Computed values

orthorhombic Cd₂SbPO₆ (Cmcm) was studied in BEEF-vdW, where its computed band gap equals 3.00 eV.
Within DFT-HSE06, rhombohedral InGaCrAlO₆ (R3) (parallel spins) is found to have a computed band gap of 3.96 eV.
tetragonal LaOs₂Cd₂C (P4/mmm) was studied in DFT-r2SCAN, where its computed band gap equals 0.00 eV.
Within revTPSS, orthorhombic B₄P₃Sb (Amm2) is found to have a computed band gap of 0.25 eV.
orthorhombic KNaTa₂O₆ (Amm2) (under an applied pressure of 5 GPa) was studied in HSE06@PBE, where its computed band gap equals 4.07 eV.
rhombohedral Ta₄MoS₁₀ (R3m) was studied in r2SCAN+rVV10, where its computed band gap equals 0.00 eV.
tetragonal CSe₂ (P4₂/mnm) (initial space group P42/mnm) was studied in HSE06+D3, where its computed band gap equals 3.25 eV.
Pb2ZrSnO6 (Pmm2) (-1% biaxial strain in the (001) plane) was studied in AM05, where its computed band gap equals 2.76 eV.
Within HSE06+D3(BJ), C6F8O4 (P-1) (at 1.5 GPa) is found to have a computed band gap of 4.38 eV.
ilmenite CdSnO₃ (R3̄) (+2.4% strain along the [11̄00] axis, no transverse cell relaxation) was studied in DFT-HSE06, where its computed band gap equals 2.65 eV. In the lab, unstrained CdSnO3 (ilmenite, R-3) shows a band gap of 3.07 eV.
Within SG4, tetragonal Pb₃CdSe₄ (I4/mmm) (under an applied pressure of 6 GPa) is found to have a computed band gap of 0.00 eV.
Within HSE06+D3(BJ), triclinic C₁₀H₁₆O₅ (P1) is found to have a computed band gap of 7.09 eV.
triclinic Ge₂Bi₂Te₅ (P1) (P1 configuration, 61% heteroatomic pairs) was studied in DFT-HSE06, where its computed band gap equals 0.64 eV.
rhombohedral Hf₃Fe₄In (R3̄m) was studied in vdW-DF2, where its computed band gap equals 0.00 eV.
Within DFT-PBEsol, tetragonal Pd₉NiSb₂ (P4/mmm) is found to have a computed band gap of 0.00 eV.
monoclinic FeAuSb₄ (P2/m) (ε_biax = +1.5% in the (001) plane) was studied in PBEsol+DMFT, where its computed band gap equals 0.00 eV.
trigonal KMgBiCl₆ (P312) (under an applied pressure of 3 GPa) was studied in SCAN0, where its computed band gap equals 5.82 eV.
triclinic C₇H₇ClO₄ (P1̄) was studied in DD-PBE0, where its computed band gap equals 5.46 eV.
tetragonal V₂RhPt (P4/mmm) was studied in DFT-HSE06, where its computed band gap equals 0.00 eV.
Within DFT-PBEsol, cubic CrFe₄Rh (F4̄3m) (ε_biax = +1.5% in the (001) plane) (remark: doubtful) is found to have a computed band gap of 0.00 eV.
Within DFT-PBEsol, rhombohedral Ti₂Te₃ (R3̄) ((101̄0)-plane biaxial strain: +3%, cell clamped out of plane) is found to have a computed band gap of 0.00 eV.
trigonal NaMgBiI₆ (P312) was studied in DFT-r2SCAN, where its computed band gap equals 2.98 eV.
Within DFT-r2SCAN, Hg5Mg2Se7 (R-3m) is found to have a computed band gap of 0.00 eV.
Within DFT-HSE06, orthorhombic TiPt₃Ag₂ (Cmmm) is found to have a computed band gap of 0.00 eV.
trigonal MoW₃S₇Te (P3m1) was studied in HSE06+D3(BJ), where its computed band gap equals 0.78 eV.
Within DFT-HSE06, orthorhombic NiAg₄ (Immm) (in the AuAg₄ lattice) is found to have a computed band gap of 0.00 eV.
Within DFT-HSE06, trigonal La₂Co₂ZnCd (P3̄m1) is found to have a computed band gap of 0.00 eV.
tetragonal Zn₆LaSc (P4/mmm) was studied in DFT-r2SCAN, where its computed band gap equals 0.00 eV.
CO2 (Pbcn) (at 4.5 GPa) was studied in r2SCAN+rVV10, where its computed band gap equals 7.36 eV.
Within LDA (VWN), Cu3N (Pm-3m) (+3.6% shear strain between [001] and [110]) (remark: doubtful: the gap is so narrow that the bands may be crossed or inverted) is found to have a computed band gap of 0.05 eV. When unstrained Cu3N (anti-ReO3, Pm-3m) is measured, the optical gap is 1.92 eV (UV-vis absorption).
Al2B4As3PSb2 (Cm) (-1.5% uniaxial strain along [010]) was studied in DFT-PBEsol, where its computed band gap equals 0.18 eV.
monoclinic Pb₂GeSe₄ (P2₁/m) was studied in DFT-HSE06, where its computed band gap equals 1.45 eV. In the lab, Pb2GeSe4 (I-43d) shows a band gap of 1.42 eV (optical).